1. indium manganese zinc fluoride (In2MnZnF6) in No. 225: MN12-SX maximum local spin moment 4.606 μB
2. wolframite-type NiMoO4 in P2/c, -3% biaxial strain in the (001) plane, other dimensions held: PBEsol (remark: not the ground state) maximum local spin moment 1.393 μB, energy difference ΔE with respect to the unstrained lattice 23.71 meV per atom, mean in-plane stress (negative in compression) -13.30 GPa; vs measured: unstrained NiMoO4 (C2/m): ordered moment 1.62 μB (for Ni, 1.5 K, neutron powder diffraction)
3. V-Cu-Au compound V6CuAu in No. 200: LDA+SOC maximum local spin moment 0.002 μB
4. nickel oxide (NiO) in No. 63: HSEsol maximum local spin moment 1.690 μB; vs measured: NiO (Fm-3m): ordered moment 1.9 μB (for Ni)
5. MgMn2Hg2Te5 in Imm2, on the lattice of MgCd2Hg2Te5: r²SCAN50 maximum local spin moment 4.796 μB
6. defect chalcopyrite manganese thiogallate, -3% equibiaxial strain in (001): PBEsol maximum local spin moment 4.051 μB, energy difference ΔE with respect to the unstrained lattice 6.470 meV per atom, mean in-plane stress (negative in compression) -1.721 GPa
7. NiPSe3 in C2/m: HSE12s (remark: not the ground state) maximum local spin moment 1.628 μB
8. AgCuMnSiTe4 in No. 82: HSEsol maximum local spin moment 4.615 μB
9. Ag2CoSiO4 in No. 121: LDA+U+SOC maximum local spin moment 2.674 μB, magnitude of the largest atomic orbital magnetic moment 0.230 μB
10. barium lanthanum iron oxide (Ba2LaFeO6) in No. 225: PBEsol+U (remark: not the ground state) maximum local spin moment 3.154 μB
11. Mg2Mn2SeTe3 in No. 115, lattice fixed to that of Mg2Zn2SeTe3: LDA maximum local spin moment 4.716 μB
12. Sc3VO4Cl4 in Fmm2: LDA maximum local spin moment 2.023 μB
13. nickel germanate (Ni2GeO4) in No. 227, 12 GPa: r2SCAN maximum local spin moment 1.665 μB; vs measured: Ni2GeO4 (spinel, Fd-3m) at ambient pressure: ordered moment 2.2 μB (for Ni, neutron diffraction)
14. vanadium gallium oxide (V3GaO8) in No. 8: PBEsol+SOC maximum local spin moment 0.899 μB, magnitude of the largest atomic orbital magnetic moment 0.018 μB
15. defect chalcopyrite manganese gallium selenide: PBEsol+SOC maximum local spin moment 4.248 μB, magnitude of the largest atomic orbital magnetic moment 0.015 μB; vs measured: ordered moment 4.8 μB (for Mn, neutron powder diffraction at 4.2 and 3 K)
16. TaV2MoSe6 in R3, at 5 GPa: r2SCAN (remark: doubtful) maximum local spin moment 2.197 μB
17. cadmium manganese telluride (Cd2MnTe3) in No. 186: PBEsol+SOC (remark: not the ground state) maximum local spin moment 4.295 μB, magnitude of the largest atomic orbital magnetic moment 0.020 μB
18. cesium potassium molybdenum iodide (Cs2KMoI6) in No. 225: HSE06 (remark: doubtful) maximum local spin moment 2.571 μB
19. HfCrSi2C4 in No. 156: PBEsol maximum local spin moment 1.585 μB
20. Na2MnI5Br in No. 107: PBEsol maximum local spin moment 3.135 μB
21. vanadium thallium fluoride (VTl2F4) in No. 139, +1.6% equibiaxial strain in (001): HSE06 maximum local spin moment 2.424 μB, energy difference ΔE with respect to the unstrained lattice 2.619 meV per atom, mean in-plane stress (negative in compression) 1.422 GPa
22. CeHCl2 in No. 194: LDA+U+SOC (remark: doubtful: the run may have ended in a false, metastable or unconverged electronic or spin state) maximum local spin moment 0.005 μB
23. CuAgCoBr4 in I-4: LDA maximum local spin moment 2.380 μB
24. Nb-Pd-Cu compound NbPd2Cu in No. 123: WC (remark: doubtful: a missing or small moment may come from starting with too little spin, or none) maximum local spin moment 0.000 μB